We ran PET-OMAD-S (machine-learned potential) on CsKF2 (space group P4/mmm) and found that its volume per atom is 23.2 Å³ per atom.

We ran optB88-vdW on HfSiC$_{2}$ (space group P3m1) (-1.6% biaxial strain in the (0001) plane) and found that its volume per atom is 13.0 Å³ per atom.

When ordered ZnS$_{0.5}$Te$_{0.5}$ (space group P3m1) is calculated with Stillinger-Weber (force field), the volume per atom is 24.3 Å³ per atom.

Measurements on K4HgP2 (R-3m) find a volume of 35.78 Å³/atom (diffraction). When K$_{4}$HgP$_{2}$ (space group R$\bar{3}$m) is calculated with PBEsol, the volume per atom is 34.9 Å³ per atom.